Computed values

crystal & symmetry & system & method & result & experiment \\
\hline
MgSO₄ & Cmcm & - & PBEsol & lattice constant a 5.172 Å; lattice constant b 7.910 Å; lattice constant c 6.480 Å; density 3.016 g/cm³; mean distance to the nearest neighbour 1.567 Å; shortest distance from O to its first shell of neighbours 1.460 Å & a = 5.175, b = 7.876, c = 6.495 Å (300 K, neutron powder diffraction, on the paper's own axes), density 2.96 g/cm³ (orthorhombic) \\
L12-ordered Fe₃Pt & - & - & PBEsol & lattice constant a 3.667 Å; density 12.22 g/cm³; mean distance to the nearest neighbour 2.593 Å; shortest distance from Pt to its first shell of neighbours 2.593 Å; longest distance from Pt to its first shell of neighbours 2.593 Å & a = 3.727 Å (Cu3Au type (L1_2)) \\
Sn₂Pb₃Si₃ & R3m & (0001) biaxial strain, ε = -1% & PBE & lattice constant a 4.439 Å; lattice constant c 44.92 Å; density 6.132 g/cm³; mean distance to the nearest neighbour 2.713 Å; shortest distance from Pb to its first shell of neighbours 2.709 Å; longest distance from Pb to its first shell of neighbours 2.964 Å & - \\
VPt₂Se₄Te₂ & P3̄m1 & (0001) biaxial strain, ε = +2% & PBE+D3(BJ) & lattice constant a 3.886 Å; lattice constant c 15.10 Å; density 8.514 g/cm³; mean distance to the nearest neighbour 2.598 Å; shortest distance from Te to its first shell of neighbours 2.630 Å; longest distance from Te to its first shell of neighbours 2.630 Å & - \\